Calculations on HgCl2 in Pnma with PBE+D3 yield a lattice constant a of 12.690 Å, a lattice constant b of 6.042 Å and a lattice constant c of 4.341 Å. Experiment gives it a = 12.776, b = 5.986, c = 4.333 Å (on the paper's own axes).
With HSEsol, we obtain for orthorhombic Rb4GeP4Se12 in Pca2_1 a lattice constant a of 14.439 Å, a lattice constant b of 7.334 Å and a lattice constant c of 24.261 Å. When it is measured, a = 14.188, b = 7.357, c = 24.291 Å (293 K, diffraction, on the paper's own axes).
With PBEsol, we obtain for Bi2ZnB2O7 in Pba2 a lattice constant a of 10.798 Å, a lattice constant b of 10.954 Å and a lattice constant c of 4.896 Å. When Bi2ZnB2O7 (Pba2) is measured, a = 10.823, b = 11.016, c = 4.884 Å (293 K, diffraction, on the paper's own axes).
With HSE06, we obtain for rhombohedral Nb3Br8 in R-3m a lattice constant a of 7.101 Å and a lattice constant c of 43.709 Å. When it is measured, a = 7.08, c = 38.975 Å (β).
Calculations on orthorhombic FeBaF4 in Cmc2_1 with revPBE yield a lattice constant a of 4.358 Å, a lattice constant b of 15.448 Å and a lattice constant c of 5.937 Å. In the lab, it shows a = 4.24, b = 14.873, c = 5.834 Å (diffraction, on the paper's own axes).
Calculations on orthorhombic OsB2 in Pmmn with BLYP yield a lattice constant a of 2.931 Å, a lattice constant b of 4.745 Å and a lattice constant c of 4.132 Å. When it is measured, a = 4.684, b = 2.871, c = 4.075 Å (on the paper's own axes).
Calculations on monoclinic In2BaO4 in P2_1/c with SCAN yield a lattice constant a of 10.404 Å, a lattice constant b of 5.839 Å, a lattice constant c of 14.456 Å and a cell angle β of 110.06 degrees.
Calculations on Cu3Au-type Cu3Pt with r2SCAN yield a lattice constant a of 3.682 Å. In the lab, Cu3Pt (Pm-3m) shows a = 3.682 Å (ordered Cu3Au type).
With vdW-DF3-opt2, we obtain for alpha-Mn2O3 in Pbca a lattice constant a of 9.325 Å, a lattice constant b of 9.384 Å and a lattice constant c of 9.439 Å. Experiment gives Mn2O3 (Pbca) a = 9.412, b = 9.418, c = 9.423 Å (diffraction, on the paper's own axes).
Calculations on elpasolite InAgCs2Cl6 with r²SCAN+rVV10 yield a lattice constant a of 10.423 Å. As measured, InAgCs2Cl6 (Fm-3m) has a = 10.47 Å (cubic double perovskite (elpasolite), 300 K, powder XRD).
Calculations on rhombohedral InNaSe2 in R-3m with rev-vdW-DF2 yield a lattice constant a of 4.008 Å and a lattice constant c of 20.931 Å. As measured, it has a = 3.972, c = 20.89 Å (CsCl2I type).
With r²SCAN+rVV10, we obtain for cubic InP in F-43m a lattice constant a of 5.886 Å. In the lab, it shows a = 5.869 Å (zincblende, table headed low temperature).